Computed values

YCoZn4 [F-43m]
functional: GGA-PBEsol
hole mass (harmonic mean over directions): 0.178 m_e

half-Heusler TiPtGe [F-43m]
functional: SCAN+rVV10
volume: 17.1 Å³/atom

KBiSe₂ [P4/mbm]
functional: SevenNet-0 (machine-learned potential)
volume: 31.9 Å³/atom
measured: KBiSe2 (R-3m): volume 30.22 Å³/atom (298 K, diffraction)

Ga₄AlN₂As₃ [R3m], under an applied pressure of 15 GPa
functional: r2SCAN+rVV10
calculated band gap: 0.00 eV

PF₃ (phosphorus(III) fluoride) [Ama2]
functional: GW (G0W0@HSE06)
onset of strong absorption (10 per μm): 10.94 eV
reflectance at 589 nm: 2.153 %
refractive index at 589 nm: 1.344
extinction coefficient at 589 nm: 0.000
refractive index at 193 nm: 1.399
extinction coefficient at 193 nm: 0.000

Ga₂SeS [Cm]
functional: DFT-LDA
electron effective mass: 0.29 m_e

BaSrSnBiO₆ [F4̄3m]
functional: r2SCAN-L
density of states within about 0.2 eV of the Fermi level: 0.114 states/eV per atom

D03-ordered triiron aluminide, +0.75% strain applied along the [110] axis
functional: HSE
density of states within about 0.2 eV of the Fermi level: 0.360 states/eV per atom
spin polarisation near the Fermi level: -33.55 %
largest spin moment on one atom: 2.898 μB
measured: unstrained Fe3Al (Fm-3m): ordered moment 2.14 μB (for Fe, Fe I site)

Rb₂AgF₅ [P4/mmm], -0.5% strain applied along the [100] axis
functional: HSE
remark: doubtful
calculated band gap: 0.43 eV

CeGa [R3̄m]
functional: OFR2
volume: 20.8 Å³/atom

BiTlF6 [Fm-3m], +2.4% uniaxial strain along [001]
functional: r²SCAN
electron effective mass: 0.43 m_e

Y₃PdZn₂ [P4/mmm], +2.4% uniaxial deformation along [001], cell otherwise fixed
functional: GGA-PBEsol
calculated band gap: 0.00 eV

Rb₂UBr₆ [Fm3̄m], +4.5% (001) biaxial strain, out-of-plane dimension fixed
functional: HSE
magnetic moment: 0.22 μB/atom

YCuO₃ [R3̄c]
functional: WC
density of states within about 0.2 eV of the Fermi level: 0.254 states/eV per atom

Na₃Ag₃Bi₂ [R3̄m]
functional: GGA-PBEsol
remark: without LO-TO splitting
highest zone-center phonon: 201 cm-1

BSe (boron monoselenide) [R3̄m], under an applied pressure of 2 GPa
functional: r2SCAN+D3(BJ)
volume: 15.4 Å³/atom